With PBE+rVV10L, we obtain for BiGe2SbTe5 (space group P3m1, no. 156) a hole mass (harmonic mean over directions) of 0.081 m_e.
Calculations on Y2InGaSe6 (space group P-3m1) with r²SCAN yield a density of 4.759 g/cm³, a mean distance to the nearest neighbour of 2.771 Å, a lattice constant a of 4.511 Å, a lattice constant c of 16.56 Å and a mean distance from the Y site to its 5 nearest neighbours of 2.721 Å.
Calculations on TaNbN2 (space group Fdd2) with r²SCAN (remark: doubtful: it includes the strain energy of another functional's geometry) yield an energy relative to the Pmma order of -3.929 meV/atom.
Calculations on MoCu (space group P4/nmm) with LDA yield a density of states within about 0.2 eV of the Fermi level of 0.597 states/eV per atom and a mean Fermi velocity of 4.217 10⁵ m/s.
Calculations on SnGe2Te3 (space group Cm, no. 8) ((100)-plane biaxial strain: -3%) with PBE yield a mean in-plane stress, positive in tension of -3.204 GPa.
With revPBE+D3(BJ), we obtain for Si2GeO6 (space group C2, no. 5) a calculated band gap of 4.62 eV.
Calculations on RuSi2 (space group Fm-3m) with SCAN yield a density of states within about 0.2 eV of the Fermi level of 0.702 states/eV per atom and a mean Fermi velocity of 5.962 10⁵ m/s.
With MACE-MPA-0 (machine-learned potential), we obtain for PX-phase PbTiO3 ((110)-plane biaxial strain: -2.25%) a volume of 15.0 Å³/atom. As measured, unstrained PbTiO3 (I4/m) has a volume of 14.65 Å³/atom (293 K, diffraction).
Calculations on MnFeNi (space group P3m1, no. 156) with optB88-vdW yield a density of states within about 0.2 eV of the Fermi level of 1.361 states/eV per atom and a mean Fermi velocity of 2.671 10⁵ m/s.
Calculations on MoSeTe (space group P3m1, no. 156) with LDA yield a calculated smallest direct gap of 0.323 eV.
With SevenNet-0 (machine-learned potential), we obtain for Zn3O4 (space group Fd-3m, no. 227) a longitudinal speed of sound in a polycrystal of 5.817 km/s, a transverse speed of sound in a polycrystal of 2.307 km/s and an elastic Debye temperature of 347.9 K.
With rSCAN, we obtain for BaPO3 (space group P21/c, no. 14) (+3% [100] uniaxial strain, lateral dimensions fixed) a hole mass (harmonic mean over directions) of 3.177 m_e.
With r²SCAN, we obtain for Fe5Pt3Ni2 (space group P2/m, no. 10) a net moment of 1.72 μB/atom.
Calculations on γ-TiH (space group P42/mmc, no. 131) (under 7.5 GPa pressure) with RPBE yield a density of states within about 0.2 eV of the Fermi level of 0.530 states/eV per atom and a mean Fermi velocity of 2.696 10⁵ m/s.
With rev-vdW-DF2, we obtain for Ba2TiSnO6 (space group P4/mmm, no. 123) (+2.4% [001] uniaxial strain, lateral dimensions fixed) a calculated band gap of 2.23 eV.
Calculations on W2B (space group I4/mcm, no. 140) ((001)-plane biaxial strain: -3%) with AM05 yield a density of states within about 0.2 eV of the Fermi level of 0.555 states/eV per atom.
Calculations on CdZn5S6 (space group P3m1, no. 156) (under 1.5 GPa pressure) with GLLB-SC yield a calculated band gap of 3.03 eV.
With AM05, we obtain for B2 LiAg a calculated band gap of 0.00 eV.
With PBEsol, we obtain for MgPbSSe (space group P3m1, no. 156) (at the lattice parameters of MgCdSSe) a mean distance to the nearest neighbour of 2.438 Å and a mean distance from the Pb site to its 4 nearest neighbours of 2.696 Å.
Calculations on W3GeSi5 (space group Cm, no. 8) (uniaxial strain ∥ [010]: +1.5%) with r²SCAN yield an energy relative to the unstrained cell of 4.152 meV/atom and a uniaxial stress, positive in tension of 6.544 GPa.
Calculations on TiPtS2Se2 (space group P3m1, no. 156) with rev-vdW-DF2 yield an energy of formation of -0.85 eV/atom.
With LDA, we obtain for In5GaSb6 (space group P3m1, no. 156) an energy of formation of -0.07 eV/atom.
With HSE06@PBE, we obtain for cubic Na2S ((001)-plane biaxial strain: +1.6%, cell clamped out of plane) a calculated band gap of 3.25 eV.
Calculations on NaLiB2F8 (space group Amm2, no. 38) with LDA (remark: doubtful: it includes the strain energy of another functional's geometry) yield an energy of formation of -3.11 eV/atom.
With PBEsol, we obtain for ordered Hf0.75Ti0.25N (space group Pm-3m, no. 221) an energy of formation of -1.96 eV/atom.
Calculations on Ba2ScTaO6 (space group P4/mmm, no. 123) with r²SCAN (remark: doubtful) yield a mean electron mass of 0.47 m_e.
Calculations on Fe7CoPdNi5 (space group P4mm, no. 99) with MACE-MPA-0 (machine-learned potential) yield an energy of formation of -0.02 eV/atom.
With rigid-ion Morse (force field), we obtain for cubic perovskite SrZrO3 a volume of 14.4 Å³/atom. Experimentally, SrZrO3 (Pnma) has a volume of 13.79 Å³/atom (diffraction).
With PET-OMat-S (machine-learned potential), we obtain for MgY4ScRh2 (space group R-3m, no. 166) a shear modulus (Hill average) of 16.20 GPa, a Young's modulus (Hill average) of 44.70 GPa, an elastic constant C11 of 87.91 GPa, an elastic constant C12 of 57.93 GPa, an elastic constant C13 of 52.05 GPa and an elastic constant C33 of 67.74 GPa.
Calculations on InAlS3 (space group Cm, no. 8) (uniaxial strain ∥ [010]: -2%) with PBE+D3(BJ) yield a lowest optical phonon at the zone centre (negative if imaginary) of 48.60 cm⁻¹, a mean electronic relative permittivity of 6.815 and a long-wavelength refractive index (mean over directions) of 2.611.
With SevenNet-0 (machine-learned potential), we obtain for TiCu (space group P4/mmm, no. 123) an energy relative to the C2/m structure of -13.61 meV/atom.
Calculations on Na2TaBiO6 (space group P4/mmm) (-2% uniaxial strain along [100]) with PBE yield a volume of 13.4 Å³/atom.